With CHGNet 0.3.0 (machine-learned potential), we obtain for CsCl-type FeSi (remark: without LO-TO splitting) a highest-frequency Γ mode without LO–TO splitting of 90 cm^-1. Experimentally, FeSi (cubic, P213) has a highest zone-centre phonon of 466 cm⁻¹ (single crystal, 20 K, infrared reflectivity with Kramers-Kronig analysis). Calculations on CaCuAl4Ge2 (space group R-3m) (on the lattice of CaAuAl4Ge2) with DFT-PBEsol (remark: without LO-TO splitting) yield a highest-frequency Γ mode without LO–TO splitting of 290 cm^-1. With MACE-MPA-0 (machine-learned potential), we obtain for ScTiSnN (space group P63mc) (remark: without LO-TO splitting) a highest-frequency Γ mode without LO–TO splitting of 405 cm^-1. With DFT-PBEsol, we obtain for In2Al5Sb7 (space group R3m) (on the lattice of In2Ga5Sb7) (remark: without LO-TO splitting) a highest-frequency Γ mode without LO–TO splitting of 326 cm^-1. With hybrid DFT (HSE06), we obtain for Nb2PdSi2 (space group Immm) (-1.5% uniaxial strain along [100]) (remark: without LO-TO splitting) a highest-frequency Γ mode without LO–TO splitting of 502 cm^-1. Calculations on Cd2Zn3S2Te3 (space group R3m) (+1.6% biaxial strain in the (0001) plane) with hybrid DFT (HSE06) (remark: without LO-TO splitting) yield a highest-frequency Γ mode without LO–TO splitting of 310 cm^-1. Calculations on Bi2O2Se (space group I4/mmm) (+1.2% shear strain between [100] and [001]) with DFT-PBEsol (remark: without LO-TO splitting) yield a highest-frequency Γ mode without LO–TO splitting of 433 cm^-1. Calculations on Sn3Ge4C (space group P3m1) with DFT (r2SCAN) (remark: without LO-TO splitting) yield a highest-frequency Γ mode without LO–TO splitting of 571 cm^-1. With DFT-PBEsol, we obtain for tetragonal LaVO4 (space group I41/amd) (at 4.5 GPa) (remark: without LO-TO splitting) a highest-frequency Γ mode without LO–TO splitting of 896 cm^-1. In the lab, LaVO4 (monazite, P21/c) at ambient pressure shows a highest zone-centre phonon of 881 cm⁻¹ (infrared). Calculations on PtZn2Al (space group Pmmn) with DFT-PBEsol (remark: without LO-TO splitting) yield a highest-frequency Γ mode without LO–TO splitting of 282 cm^-1. With PET-OMAD-S (machine-learned potential), we obtain for BaAg3Ge (space group I4mm) (on the lattice of BaAg3Pb) (remark: without LO-TO splitting) a highest-frequency Γ mode without LO–TO splitting of 142 cm^-1. With MACE-MPA-0 (machine-learned potential), we obtain for In2ZnSnN4 (space group Pm) (remark: without LO-TO splitting) a highest-frequency Γ mode without LO–TO splitting of 593 cm^-1.